DFT results

Q: What does r2SCAN give for TiSn3S4Te4 in No. 12?
A: The cell volume per atom is 27.9 Å3/atom.

Q: What does PBEsol give for HInO2 in No. 31?
A: The cell volume per atom is 9.9 Å3/atom.
Experiment gives HInO2 (Pmn21) a volume of 9.80 Å³/atom (diffraction).